Computed values

formula & symmetry & system & functional & result & observed \\
\hline
hexagonal ScTcSi & No. 189 & - & r²SCAN & atomic volume 15.8 A^3/atom & - \\
cubic Cs$_2$ScInBr$_6$ & No. 225 & - & r2SCAN+rVV10 & calculated Kane energy at the minimum direct band gap 0.06 eV & - \\
cubic Cs$_2$CaGeF$_6$ & No. 225 & - & HSE06 & formation energy -2.94 eV atom⁻¹ & - \\
tetragonal Pd$_5$Hg$_4$Sb & No. 123 & wavelength: 633, thickness: 10 & GGA-PBEsol & lowest of the three principal plasma energies 4.42 eV; R at 633 nm 58 %; LSPR quality factor −ε′/ε″ (λ = 633 nm) 0.48; color coordinate L* 78; CIELAB a* 1; CIELAB yellow-blue coordinate b* 7 & - \\
Ag2PtBr6 & P-3 & - & HSE06 & calculated E$_g$^dir 2.13 eV & - \\
trigonal Sr$_2$SF$_2$ & No. 164 & - & HSE06 & calculated E$_g$^dir 4.64 eV & - \\
cubic In$_2$ZrCl$_6$ & No. 225 & - & the Bethe-Salpeter equation (on r2SCAN's bands) & S$_1$ exciton binding energy (BSE) 0.649 eV; energy of the first bright exciton relative to the lowest singlet exciton 220 meV; total oscillator strength density of the lowest-lying bright exciton 0.60 per nm³; first bright exciton's oscillator strength in its most strongly absorbed polarisation 0.6 per nm³; exciton singlet–triplet splitting 61.5 meV & - \\
Ca2Pd2Ag & Immm & - & r²SCAN & r2SCAN resistivity of a square wire of width 8 nm at 300 K 22.3 uOhm cm & - \\
GaGeTe & R-3m & temperature: 600, doping: 20 & a constant relaxation time in r2SCAN with spin-orbit coupling & Seebeck coefficient at 600 K and an electron concentration of 10²⁰ cm⁻³ in the constant relaxation time approximation -158 uV/K; Seebeck coefficient at 600 K and a hole concentration of 10²⁰ cm⁻³ in the constant relaxation time approximation 100 uV/K & - \\
monoclinic BaB$_2$C$_5$ & No. 5 & - & PBEsol, Reuss's bound at 300 K & B$_R$ (300 K, PBEsol) 101.1 GPa & - \\
tetragonal CdCN$_2$ & No. 119 & - & r²SCAN & m*$_{DOS}$,e 0.70 m0; minimum directional electron effective mass 0.70 m0; largest principal value of the conduction-band effective mass tensor 0.71 m0; vertical energy gap from the conduction band edge to the next band up 4.17 eV; m*$_{DOS}$,h 2.45 m0; smallest principal effective mass of holes 0.61 m0 & - \\
orthorhombic KAgCl$_2$ & No. 31 & - & r2SCAN+rVV10 & atomic volume 25.1 A^3/atom & - \\
cubic Ru$_2$BeAl & No. 225 & - & GGA-PBE & net magnetic moment μ 0.00 Bohr magnetons per atom & - \\
SrSnGeSe4 & Ama2 & - & r2SCAN+rVV10 & atomic volume 27.6 A^3/atom & - \\
cubic KNbO$_3$ & - & - & r²SCAN & formation energy -2.77 eV atom⁻¹ & KNbO3 (orthorhombic perovskite, Amm2): formation enthalpy -1336 kJ/mol (powder, 298 K, oxide melt solution calorimetry with thermochemical cycle) \\
tetragonal Na$_2$NiF$_5$ & No. 83 & - & r2SCAN+U & minimum zone-centre optical phonon frequency over the two magnetic orderings 58 cm-1; Γ-point spin-phonon shift 49 cm-1 & - \\
BaYCuTe3 & Cmcm & - & HSE06 & calculated VBM–CBM gap 1.17 eV & - \\
tetragonal MoRu$_2$Pd$_2$Be$_3$ & No. 123 & - & r²SCAN & formation energy -0.35 eV atom⁻¹ & - \\
CsBO(OH)2 & P4bm & - & r²SCAN & volumetric mass density 3.39 g/cm^3; E$_{compound}$ − E$_{competing}$ phases 1 meV atom⁻¹; cohesive energy (E$_{coh}$) 4.73 eV atom⁻¹ & - \\
CaPtGe & I41md & - & GGA-PBEsol & electrical resistivity of a square nanowire 8 nm wide at 300 K 102.2 uOhm cm & - \\
cubic CuAlSi & No. 216 & - & anisotropic Eliashberg theory in PBEsol & superconducting critical temperature T$_c$ (anisotropic Migdal–Eliashberg) 0.0 K & - \\
Heusler Ru2MnGa & Fm-3m & - & r²SCAN & net magnetic moment μ 0.00 Bohr magnetons per atom & - \\
hexagonal ScAlO$_3$ & No. 194 & - & r²SCAN & volumetric mass density 3.85 g/cm^3; E$_{compound}$ − E$_{competing}$ phases 23 meV atom⁻¹; cohesive energy (E$_{coh}$) 6.79 eV atom⁻¹ & ScAlO3 (perovskite, Pnma): density 4.28 g/cm³ \\
hexagonal RbPt$_3$B & No. 191 & - & r2SCAN, for the best-conducting or the mean polarisation & lowest plasmon energy for the electric field along the most conductive direction or averaged over directions 10.16 eV & - \\